Calculated properties

Formula; Space group; Case; observed; Method; Remark; Result
ordered Sn0.5Si0.5O2; P321, trigonal; -; -; MACE-MPA-0 (machine-learned potential); -; energy of formation -2.19 eV per atom
NiSnSb2(11-20); R3m, rhombohedral; film thickness 8.3 Å; -; PET-OMat-S (machine-learned potential); -; surface energy 0.11 J/m²
In2Ga3PAs4; Cm, monoclinic; neutral Ga vacancy (site 1 of 3), 30-site supercell; -; DFT (PBE); doubtful: the moment doesn't fit the electron count, so bands are partly filled on this k-mesh; "net spin moment of the cell 0.688 μB; largest spin moment on one atom 0.068 μB"
Hf3ZrSe8; P-3m1; Cl substituting for Se (site 3 of 4), 1 in 24; -; PBE+D3(BJ); doubtful; "net spin moment of the cell 0.433 μB; largest spin moment on one atom 0.080 μB"
LaRu2P2(101); I4/mmm, tetragonal; film thickness 3.8 Å; -; r2SCAN+rVV10; doubtful: it includes the strain energy of another functional's geometry; surface energy 1.87 J/m²
diarsenic trisulfide; -; neutral S vacancy (site 1 of 6) in a sheet, 20-site supercell; -; vdW-DF-cx; -; "calculated widest gap near the Fermi level 2.035 eV; calculated gap between filled and empty levels 2.035 eV"
hP12-tungsten diboride; -; -; -; AM05; -; density of states within about 0.4 eV of the Fermi level 0.265 states/eV per atom
InAlAsP(11-20); P3m1, trigonal; film thickness 4.1 Å; -; DFT (PBEsol); doubtful: it includes the strain energy of another functional's geometry; surface energy 0.63 J/m²
silicon dioxide; Ima2, orthorhombic; N dopant on an O site (site 3 of 3), x_N = 6.25%; -; DFT (PBEsol); -; "lattice constant a 9.951 Å; lattice constant b 8.605 Å; lattice constant c 5.139 Å; mean distance from the doped site to its 2 nearest neighbours 1.698 Å; change in volume per atom 0.679 %"
Fe2CoPd; P4/mmm, tetragonal; -; -; DFT (PBE); -; net moment 1.90 μB per atom
ordered Mg0.5Zn0.5Ag3; P4/mmm, tetragonal; neutral Zn-on-Mg antisite defect, 32-site supercell; -; DFT (LDA); -; density of states within about 0.4 eV of the Fermi level 0.283 states/eV per atom
SnZrS4; -; 2D form; -; RPBE; -; ionization potential 6.47 eV
niobium diarsenide(100); C2/m, monoclinic; film thickness 16.2 Å; bulk NbAs2 (C2/m): band gap 0 eV (a metal, no gap); DFT (PBEsol); -; calculated band gap 0.00 eV
SnBiSbTe4; R3m; neutral Te vacancy (next to 3 Sb), 28-atom cell, from the pure elements; -; r2SCAN+rVV10; doubtful: it includes the strain energy of another functional's geometry; defect formation energy 1.84 eV
LiNiSSe; P3m1, trigonal; -; -; PET-OMat-S (machine-learned potential); -; volume 15.6 Å³ per atom
L12 ScIn3(111); -; film thickness 12.9 Å; -; DFT (PBE); doubtful: it includes the strain energy of another functional's geometry; surface energy 0.48 J/m²
ordered Ge0.5Si2.5C; Pmm2, orthorhombic; neutral Si vacancy (site 5 of 5), 32-site supercell; -; DFT (PBE); -; "mean outward shift of the defect site's first shell of neighbours 0.326 Å; largest shift of a host atom 0.345 Å"
AlGa5P2As4; P1, triclinic; -; -; DFT (PBEsol); -; volume 21.8 Å³ per atom
HfTiSi2O8; I-4m2, tetragonal; -; -; DFT (PBEsol); -; "calculated widest gap near the Fermi level 2.419 eV; calculated gap between filled and empty levels 2.419 eV"
Sb2SeTe2; R3m, rhombohedral; 2D form, layer count 2; -; PBE+D4; doubtful; ionization potential 5.29 eV
WMoO6; Pm; sheet, 1 layer; -; optB88-vdW; doubtful; ionization potential 8.79 eV
sphalerite (zinc(II) sulfide); -; (110) surface, film thickness 3.8 Å; -; DFT (LDA); doubtful: it includes the strain energy of another functional's geometry; surface energy 0.55 J/m²
cubic cobalt monogermanide(001); -; film thickness 9.3 Å; -; DFT (PBE); -; work function 4.47 eV
corundum-type indium sesquioxide(0001); -; film thickness 9.7 Å; -; DFT (LDA); -; surface energy 1.44 J/m²
HfZr2Ti2N5; Immm, orthorhombic; -; -; PET-MAD-S 1.6 (machine-learned potential); -; volume 11.1 Å³ per atom
Bi3SbSTe5; P1, triclinic; neutral Bi vacancy (site 2 of 3), 30-site supercell; -; PBE+D3(BJ); -; "mean outward shift of the defect site's first shell of neighbours -0.062 Å; largest shift of a host atom 0.368 Å"
Ta2Nb4C3; P-3m1, trigonal; -; -; DFT (PBE); -; "lattice constant a 3.131 Å; lattice constant c 14.95 Å"
Na2LiF3; P-3m1; -; -; WC; -; calculated smallest direct gap 6.658 eV
Nb2CSb MAX phase(11-20); -; film thickness 6.6 Å; -; DFT (PBEsol); -; density of states within about 0.2 eV of the Fermi level 0.663 states/eV per atom
Ta; -; (111) film, about 10 Å thick, with W for the outermost Ta; -; DFT (PBE); -; density of states within about 0.2 eV of the Fermi level 0.840 states/eV per atom
Na4SeSO8; F222, orthorhombic; -; -; DFT (PBE); -; energy of formation -1.46 eV per atom
zinc-blende AlAs; F-43m; (110) surface, 14.1 Å film; bulk AlAs (F-43m): smallest direct gap 3.01 eV (300 K); DFT (r2SCAN); -; calculated smallest direct gap 1.720 eV